DFT results

## LiCuPO4 (space group P-1, triclinic), F atom occupying an O lattice site (site 3 of 8), 1 in every 16 substituted
PBE results
largest spin moment on one atom: 0.564 μB

## Ga2AlP2Sb (space group I-4m2)
PBEsol results
remark: doubtful: it includes the strain energy of another functional's geometry
formation energy: -0.30 eV/atom

## SnSiC2 (space group P3m1), neutral C interstitial, 36-atom cell
AM05 results
net spin moment of the cell: 2 μB
largest spin moment on one atom: 0.344 μB

## ordered In0.75Ga0.25Se0.75S0.25 (space group Pm, monoclinic), isolated sheet, 1-layer-thick film
r2SCAN+D3(BJ) results
mean electron effective mass: 0.20 m_e

## IrNi2Au (space group Pmmm, orthorhombic), (110)-oriented surface, t_film = 6.5 Å
PBE results
remark: doubtful
net magnetic moment: 0.48 μB/atom

## Fe4Co3Pd (space group Im-3m), neutral Co-on-Pd antisite, 32-atom cell, from the pure elements
SevenNet-l3i5 (machine-learned potential) results
formation energy: -0.92 eV

## WMoN2 (space group Imm2), (100) surface, 5.7 Å film
rev-vdW-DF2 results
remark: doubtful: it includes the strain energy of another functional's geometry
surface energy: 2.24 J/m2

## ordered In0.5Ga0.5Sb (space group Cm, monoclinic)
r2SCAN+rVV10 results
density of states within about 0.4 eV of the Fermi level: 0.364 states/eV per atom

## Pt4RuIrNi2Si8 (space group Cm, monoclinic)
SevenNet-0 (machine-learned potential) results
highest zone-centre vibration of the computed cell: 346.2 cm⁻¹
energy of mixing from Pt2IrNiSi4 and Pt2RuNiSi4 in the Pm structure: -1.252 meV/atom

## PbZnO2 (space group P2_1/m, monoclinic), (010)-oriented surface, t_film = 5.5 Å
MACE-MPA-0+D3(BJ) (machine-learned potential) results
surface energy: 0.67 J/m2

## Ti (space group P6/mmm), (10-10) surface, 14.5 Å film
PBE results
density of states within about 0.2 eV of the Fermi level: 1.206 states/eV per atom

## hexagonal Li3P (space group P63/mmc), As substituting for P, under +2% of biaxial strain in the (0001) plane, 1 in 18
r2SCAN results
remark: doubtful: it includes the strain energy of another functional's geometry
substitution energy: -0.13 eV

## beta-InSe, isolated sheet, 2-layer slab
HSE06@PBE results
calculated smallest direct gap: 1.751 eV
measured: InSe (P63/mmc): band gap = 1.34 eV (as the energy of the lowest free exciton, at 17 K, by optical absorption, on a single crystal)

## LiIn (space group Pm-3m), neutral Li vacancy, 32-atom cell, Li-rich
PET-MAD-S 1.6 (machine-learned potential) results
formation energy: 0.93 eV

## ordered CdS0.25Se0.25Te0.5 (space group Cm, monoclinic)
MACE-MPA-0+D3(BJ) (machine-learned potential) results
bulk modulus: 44 GPa

## In2Bi (space group P6_3/mmc, hexagonal), (11-20)-oriented surface, t_film = 10.8 Å
PW91 results
surface energy: 0.33 J/m2

## TaVC (space group P3m1, trigonal), N atom occupying a C lattice site, 1 in every 9 substituted
MACE-MPA-0 (machine-learned potential) results
substitution energy: -0.74 eV

## HfC, (001)-cut slab, about 12 Å thick, with niobium in place of the outermost hafnium
PBE results
mean distance to the nearest neighbour: 2.193 Å
height between the outermost atoms: 9.160 Å
distance from a replaced site to the nearest atom of the rest of the film: 2.047 Å

## NiS2O8 (space group R3), Cl substituting for O (site 4 of 8), 1 in 24
PBEsol results
substitution energy: 0.49 eV

## MoSSe (space group P-6m2, hexagonal), Sc atom occupying a Mo lattice site (next to 6 S), 1 in every 8 substituted
optB88-vdW results
remark: doubtful: the moment doesn't fit the electron count, so bands are partly filled on this k-mesh
calculated gap between filled and empty levels: 0.000 eV

## Mg3ZnSi2O8 (space group P-3m1)
MACE-MPA-0+D3(BJ) (machine-learned potential) results
volume: 10.6 Å³/atom

## Hf6C5 (space group C2/m, monoclinic), Cl atom occupying a C lattice site (site 1 of 3), doped with 20% chlorine
LDA results
density of states within about 0.4 eV of the Fermi level: 0.338 states/eV per atom

## Al2Cu (space group Immm, orthorhombic), (001)-oriented surface, t_film = 12.4 Å
r2SCAN+D3(BJ) results
density of states within about 0.2 eV of the Fermi level: 0.294 states/eV per atom

## ordered Mg0.5Zn0.5O (space group R-3m, rhombohedral)
LDA results
calculated band gap: 2.90 eV
measured: Mg0.5Zn0.5O (alloy, P63mc): band gap = 4.5 eV (film)

## Ge3C (space group P-6m2, hexagonal), (11-20)-oriented surface, t_film = 5.4 Å
PBE results
remark: doubtful: it includes the strain energy of another functional's geometry
surface energy: 0.17 J/m2

## BP (space group P6_3/mmc, hexagonal), isolated sheet, 5-layer slab
rev-vdW-DF2 results
electron affinity: 5.29 eV

## WSSe (space group R3m, rhombohedral)
RPBE results
remark: doubtful: it includes the strain energy of another functional's geometry
formation energy: -0.53 eV/atom

## MoN (space group P6_3/mmc, hexagonal)
PBE results
lattice constant a: 2.858 Å
lattice constant c: 11.39 Å

## ordered MoSe0.25S0.75Te, isolated sheet
PBEsol results
remark: doubtful
electron affinity: 4.59 eV

## Cd6S3TeSe2 (space group P31m, trigonal), (10-10)-oriented surface, t_film = 19.5 Å
PBE results
ionization energy: 5.58 eV

## ordered Zn0.5Cd0.5SnO3 (space group Cm, monoclinic)
PBEsol results
remark: doubtful
hole mass (harmonic mean over directions): 2.239 m_e

## ordered Sc0.75In0.25N (space group I4/mmm, tetragonal), (100)-oriented surface, t_film = 11.3 Å
r2SCAN results
mean distance to the nearest neighbour: 2.222 Å
distance between the film's outermost nuclei: 9.198 Å
shortest distance between two atoms: 2.183 Å